DFT results

- LaYSc2O6 in #8, +0.75% strain applied along the [100] axis: PBEsol effective mass of electrons 1.40 m0
- Cs4BiTaCl12 in #166, +0.5% (0001) biaxial strain: PBE calculated E_g (direct) 1.229 eV
- ZnScAlO4 in #74: r2SCAN cell volume per atom 11 Å^3/atom
- YGaN2 in P4/mmm: PBE mass per unit volume 6.018 g/cm³, average nearest-neighbor distance 2.331 Å, a-axis lattice constant 3.324 Å, lattice parameter c 4.662 Å, average distance from the Ga site to its 6 nearest neighbors 2.344 Å
- CdS in #187: LDA E_f -0.4 eV atom⁻¹ [experimental value: CdS (P63mc): formation enthalpy = -161.9 kJ/mol (single crystal, 298 K)]
- Pb2MoO5 in C2/m, +2% uniaxial strain along [010], other dimensions held: LDA calculated E_g (direct) 2.690 eV
- CaCl2-type CaBr2 in Pnnm, +1.2% biaxial strain in the (100) plane: PBEsol cell volume per atom 32 Å^3/atom [experimental value: unstrained CaBr2 (Pnnm): volume = 32.74 Å³/atom (diffraction)]
- epsilon-TaN in #189: PBEsol (remark: doubtful: the k-mesh, or the interpolation on it, may be too coarse) near-Fermi-level density of states (DOS, window half-width ≈ 0.2 eV) 0.095 states/eV per atom
- NbMoN2 in P-6m2, at 7.5 GPa: rSCAN calculated electronic band gap 0.0 eV
- MnVP2 in P-3m1: PBEsol near-Fermi-level density of states (DOS, window half-width ≈ 0.2 eV) 0.737 states/eV per atom, Fermi velocity averaged over the Fermi surface 2.402 10⁵ m/s, spin polarisation of the electronic states near the Fermi level -3.53 %, largest single-site spin moment (m_max) 1.788 μ_B
- CsCl-type TaW: EAM (force field) cell volume per atom 17 Å^3/atom
- CoZnTe2 in #115: r2SCAN largest single-site spin moment (m_max) 2.077 μ_B
- Sr2CdInBi4 in I-4m2: PET-OMAD-S (machine-learned potential) (remark: without LO-TO splitting) top zone-centre optical mode 131 cm-1
- YRu3Al2 in #191: r2SCAN (remark: doubtful: it includes the strain energy of another functional's geometry) E_f -0.4 eV atom⁻¹
- PtPdAu2 in #10: PBEsol a-axis lattice constant 4.876 Å, b lattice parameter 2.817 Å, lattice parameter c 13.81 Å, mass per unit volume 18.27 g/cm³, average nearest-neighbor distance 2.811 Å, lattice angle β of the conventional cell 90.05 °
- ordered Ga0.5Al0.5P0.25As0.75 in #115: GW (G0W0 from PBE) calculated E_g (direct) 1.862 eV